Computed values

We ran PBEsol+U on CdCoF4 (Cmmm) (spins alternating (110) planes) and found that its net magnetization is 0.00 Bohr magnetons per atom.

We ran DFT-PBEsol on Ru₂AlO₄ (Fd3̄m) (at the lattice parameters of Fe₂AlO₄) and found that its net magnetization is 0.14 Bohr magnetons per atom.

When NdOBr (Cmme) is calculated with DFT-HSE06, the net magnetization is 0.00 Bohr magnetons per atom.

We ran PBE+U on CsYV₂O₇ (Pmc2₁) and found that its net magnetization is 0.00 Bohr magnetons per atom.

We ran DFT-r2SCAN on NaMnF4 (P21/c) (spins ferromagnetic) and found that its net magnetization is 0.67 Bohr magnetons per atom.

We ran DFT-r2SCAN on Mn5CoO8 (C2/m) and found that its net magnetization is 0.14 Bohr magnetons per atom.

When TbTe₂ (P4/nmm) is calculated with DFT-PBEsol, the net magnetization is 1.94 Bohr magnetons per atom.

We ran DFT-PBEsol on CrIr₃Si₄ (R3) and found that its net magnetization is 0.09 Bohr magnetons per atom.

When ZnCrSi (C2) is calculated with DFT-PBEsol, the net magnetization is 0.25 Bohr magnetons per atom.

We ran rSCAN on Fe₃GaC (Pm3̄m) (magnetic ordering: ferromagnetic) and found that its net magnetization is 1.07 Bohr magnetons per atom.

We ran SCAN on Ca₂RuNbO₆ (I4/m) and found that its net magnetization is 0.10 Bohr magnetons per atom.

When V3Mn3Sn2 (P-6m2) (-0.8% biaxial strain in the (0001) plane) is calculated with SCAN, the net magnetization is 0.59 Bohr magnetons per atom.

We ran DFT-PBE on SrCr₂Co₆P₅ (Pmmn) and found that its net magnetization is 0.11 Bohr magnetons per atom.

When Fe3Ni4Pt (I4/mmm) is calculated with DFT-PBE, the net magnetization is 1.40 Bohr magnetons per atom.

We ran PBE+U on Ag₃CoO₃ (P4₂/mnm) and found that its net magnetization is 0.00 Bohr magnetons per atom.

We ran LAK on VPtSe₄ (P2/m) and found that its net magnetization is 0.22 Bohr magnetons per atom.

We ran DFT (LDA) on a sheet of TiPTe₃ (remark: doubtful) and found that its net magnetization is 0.14 Bohr magnetons per atom.

When Rb₄SrMn₃F₁₂ (R3̄m) is calculated with DFT-r2SCAN, the net magnetization is 0.25 Bohr magnetons per atom.

When CaCrSnO5 (C2/c) is calculated with PBE+U, the net magnetization is 0.25 Bohr magnetons per atom.

We ran DFT-PBEsol on CoFeGa4O8 (F-43m) (at 9 GPa) and found that its net magnetization is 0.50 Bohr magnetons per atom.

When PbFeO₃ (Pm3̄m) is calculated with DFT-PBEsol, the net magnetization is 0.68 Bohr magnetons per atom.

When AgCoZr₂F₁₁ (P1̄) is calculated with DFT-r2SCAN, the net magnetization is 0.20 Bohr magnetons per atom.

When IrCoAl2 (P4/mmm) (+1% uniaxial strain along [110]) is calculated with rSCAN, the net magnetization is 0.08 Bohr magnetons per atom.

When Ta₂NbMoCo₈ (P3m1) (uniaxial [0001] strain of +1.6%, laterally clamped) is calculated with DFT-PBEsol, the net magnetization is 0.46 Bohr magnetons per atom.

We ran DFT-PBEsol on VSi₂C₂Sn (P3m1) and found that its net magnetization is 0.32 Bohr magnetons per atom.

We ran LAK on L10 FePd and found that its net magnetization is 1.71 Bohr magnetons per atom. When FePd (alloy, Fm-3m) is measured, the saturation moment per atom is 1.685 μB (magnetic induction).

When ZrTa₂VN₄ (Cmmm) (at 3 GPa) is calculated with WC (remark: doubtful), the net magnetization is 0.01 Bohr magnetons per atom.

When PtMn₂ (Immm) (at the lattice parameters of PtNi₂) is calculated with DFT-PBE, the net magnetization is 0.64 Bohr magnetons per atom.

We ran DFT-PBEsol on Hf3Ti2Ga3 (P63/mcm) (-0.8% biaxial strain in the (0001) plane) and found that its net magnetization is 0.09 Bohr magnetons per atom.

When GaVS₂Se₂ (Pm) is calculated with DFT-PBEsol, the net magnetization is 0.04 Bohr magnetons per atom.

When Ni₂OTe (P2₁/m) is calculated with DFT-PBE, the net magnetization is 0.08 Bohr magnetons per atom.

We ran LAK on K2NiF4-type Sr₂RuO₄ and found that its net magnetization is 0.29 Bohr magnetons per atom.